TiTa3B4 (Pmm2), -1.2% uniaxial strain along [001] by DFT (r2SCAN) => volume 11.0 Å³ per atom
C16H4F10N4 (P-1), at 4 GPa by r²SCAN+rVV10 => electron effective mass 2.10 electron masses
ZrTaReMoS8 (Pmm2, orthorhombic) by HSE06+D3(BJ) => volume 17.9 Å³ per atom
CeCuCd (P-62m, hexagonal) by DFT-PBEsol => lattice constant a 7.081 Å, lattice constant c 4.264 Å, density 8.505 g/cm³, mean distance to the nearest neighbour 2.821 Å; vs experiment: a = 7.596, c = 4.116 Å
InAl4P4Sb (R3m, rhombohedral), under biaxial strain of +1% in the (0001) plane by DFT-PBEsol => energy relative to the unstrained cell 2.171 meV/atom, mean in-plane stress, positive in tension 1.511 GPa
Hf6CoGa2 (P-62m, hexagonal), pressure: 8 GPa by hybrid DFT (HSE06) => density of states within about 0.2 eV of the Fermi level 0.750 states/eV per atom
Lu2TaNbN4O2 (Pm) by DFT-PBEsol => static dielectric constant 26.3
CoNiB (Aem2, orthorhombic), under biaxial strain of +0.75% in the (100) plane by PET-OMat-S (machine-learned potential) => volume 8.8 Å³ per atom
GaAl4As4Sb (Imm2, orthorhombic), under biaxial strain of -1.5% in the (001) plane by hybrid DFT (HSE06) => volume 23.6 Å³ per atom
ZrTeS4 (P2/m) by r²SCAN+D3(BJ) => bulk modulus 35 GPa
YScAlIn3Te6 (C2, monoclinic), C2-ordered, unlike-pair fraction 47% by DFT-PBEsol => energy relative to the C2 order with 40% unlike pairs 24.26 meV/atom
ZnFeO2 (Pmmm, orthorhombic) by hybrid DFT (HSE06) => largest spin moment on one atom 3.553 μB